As measured, HfSrO3 (Pnma) has a band gap of 6.1 eV (film, spectroscopic ellipsometry).
Task: estimate the PBEsol result for HfSrO₃ [#127].
Answer: calculated minimum direct band gap 3.830 eV